* Cs2HfCl4Br2 in I4/mmm: HSE06+BSE binding energy of the lowest direct exciton 1.769 eV, energy of the lowest bright exciton 3.522 eV, refractive index at 589 nm with excitons 1.887
* CaCu2GaAl in I-4m2: DFT (r2SCAN) formation energy -0.3 eV per atom
* Ga4AlAs3N2 in C2, pressure: 4 GPa: hybrid DFT (HSE06) volume 17 Å³ per atom
* CaCuAl in I4/mmm: PET-OMat-S (machine-learned potential) bulk modulus 47 GPa
* Sr2NH in P-3m1, on the lattice of Ba2NH: hybrid DFT (HSE06) calculated smallest direct gap 2.698 eV
* Sc2ZrN3 in Immm, -1.5% uniaxial strain along [010]: hybrid DFT (HSE06) volume 11 Å³ per atom
* TaNi2 in Fd-3m: SevenNet-l3i5 (machine-learned potential) highest zone-centre vibration of the computed cell 391.4 cm⁻¹
* HgNi in Pm-3m, -2.25% equibiaxial strain in (001): PET-MAD-S 1.6 (machine-learned potential) volume 15 Å³ per atom; vs expt.: unstrained HgNi (P4/mmm): volume = 13.98 Å³/atom (diffraction)
* ordered Sn0.1Si0.3Ge0.6 in Cm, pressure: 8 GPa: MGGAC calculated smallest direct gap 1.080 eV
* Sb2SSe2 in C2/m: r²SCAN+rVV10+SOC volume 26 Å³ per atom
* Ba2PtCu in Amm2: AM05 volume 30 Å³ per atom
* Sc3CoAl3Sn2 in P-62m, lattice parameters set to Sc3CoAl3Ge2 values: hybrid DFT (HSE06) density of states within about 0.2 eV of the Fermi level 0.206 states/eV per atom
* 2H-WS2 in P63/mmc, -4.5% uniaxial strain along [1-100]: r²SCAN+D3(BJ) lattice constant a 3.072 Å, lattice constant c 12.47 Å, density 7.859 g/cm³, mean distance to the nearest neighbour 2.370 Å, shortest distance from W to its first shell of neighbours 2.370 Å, longest distance from W to its first shell of neighbours 2.407 Å; vs expt.: unstrained WS2 (2H, P63/mmc): a = 3.154 Å; unstrained WS2 (tungstenite, hexagonal, P63/mmc): density = 7.5 g/cm³ (283 K)
* Ta4VN5 in P-6m2: SevenNet-l3i5 (machine-learned potential) formation energy -1.1 eV per atom
* RhPt5 in C2/m, +2.4% uniaxial strain parallel to [100]: DFT-PBEsol (remark: without LO-TO splitting) highest zone-center phonon 209 cm⁻¹
* LiTiPtGa in F-43m: MS-B86bl volume 14 Å³ per atom
* CaGe4O9 in C2: DFT (LDA) (remark: doubtful: it includes the strain energy of another functional's geometry) formation energy -2.2 eV per atom
* Fr2CsAuF6 in Fm-3m: hybrid DFT (HSE06) formation energy -1.9 eV per atom
* MgScAu2 in P4/mmm: SOGGA density of states within about 0.2 eV of the Fermi level 0.469 states/eV per atom, mean Fermi velocity 7.277 10⁵ m/s, shear modulus (Hill average) 37.09 GPa, Young's modulus (Hill average) 99.07 GPa, Drude plasma energy (mean over directions) 6.442 eV, Drude plasma energy (in the basal plane) 6.225 eV
* HfTi2 in P6/mmm, lattice parameters set to HfZr2 values: DFT (r2SCAN) (remark: doubtful) phonon-limited resistivity at 300 K 116 μΩ cm
* RhCu in Pm-3m: DFT-PBEsol bulk modulus 219 GPa
* MnGaGe in P4/nmm, -3.6% equibiaxial strain in (100): r²SCAN+rVV10 volume 14 Å³ per atom
* Nb11Os in Immm, pressure: 3 GPa: hybrid DFT (HSE06) volume 17 Å³ per atom
* CuAgZnSiSTe3 in P1, +1.6% equibiaxial strain in (001): hybrid DFT (HSE06) calculated smallest direct gap 1.076 eV, energy relative to the unstrained cell 2.551 meV/atom, mean in-plane stress, positive in tension 0.966 GPa
* YGaAl2N4 in Pmm2, +2.4% uniaxial strain parallel to [010]: DFT-PBEsol lowest optical phonon at the zone centre (negative if imaginary) 132.9 cm⁻¹, mean electronic relative permittivity 6.020, long-wavelength refractive index (mean over directions) 2.454
* Ga4AlBN6 in R3: PET-OMAD-S (machine-learned potential) formation energy -0.8 eV per atom
* YLuH4 in P4/mmm, (1+1) SL: MACE-MPA-0 (machine-learned potential) volume 11 Å³ per atom
* CsKHgO2 in I4mm: DFT-PBEsol elastic Debye temperature 152.4 K
* WPt8 in I4/mmm: DFT (r2SCAN) lattice constant a 8.383 Å, lattice constant c 3.913 Å, density 21.07 g/cm³, mean distance to the nearest neighbour 2.725 Å
* Zr2VC2N in P-3m1: MS2 volume 11 Å³ per atom
* Zr2AlN in R-3m: hybrid DFT (HSE06) volume 16 Å³ per atom
* Al5N4P in Imm2: AM05 density of states within about 0.4 eV of the Fermi level 0.079 states/eV per atom